Calculated properties

Formula & Space group & Case & Method & Calculated E_g [eV] & measured \\
\hline
V2Re2S3Te5 & P3m1 & - & r2SCAN+rVV10 & 0.00 & - \\
rubidium vanadium telluride Rb3VTe4 & I-43m & fixed K3VTe4 cell & r2SCAN+D3(BJ)-ATM & 0.83 & - \\
C12H10Br2ZnN2O4 & P-1 & - & r2SCAN+D3(BJ) & 2.12 & - \\
BiSb5Se6Te3 & P3m1 & - & HSE06+D3 & 0.90 & - \\
W2Ru5Ni & Amm2 & - & HSEsol+SOC & 0.00 & - \\
CrB-type niobium monoboride & - & +2% [100] uniaxial strain & DFT-LDA & 0.00 & unstrained NbB (Cmcm): band gap 0 eV (a metal, no gap) \\
Pb5Ge4Si7 & Pm & shear strain of +1.8% between the [010] and [001] directions & HSE06 hybrid DFT & 0.00 & - \\
3R-Lu2CCl2 & - & at p = 3 GPa & B1WC & 1.77 & - \\
orthorhombic antimony selenide & - & - & r2SCAN+D3(BJ) & 1.09 & band gap 1.2 eV (orthorhombic, 0 K, approximate) \\
W2S2SeTe & P3m1 & -3% biaxial strain parallel to (0001) & PBE0@PBE & 1.91 & - \\
thulium nickel germanide TmNiGe & P6_3/mmc & - & HSE06 hybrid DFT & 0.00 & - \\
AlGa4NP4 & R3m & -1.5% biaxial strain parallel to (0001) & HSE06 hybrid DFT & 0.85 & - \\
Ag-Al compound Ag3Al5 & Cm & - & HISS & 0.00 & - \\
SnSi3S8 & C2 & fixed SnSi3Se8 cell & r2SCAN meta-GGA & 2.66 & - \\
alpha-selenium dioxide & - & - & DFT-LDA & 3.31 & - \\
Pb2CuO2ClBr & I4mm & - & GAM & 0.00 & - \\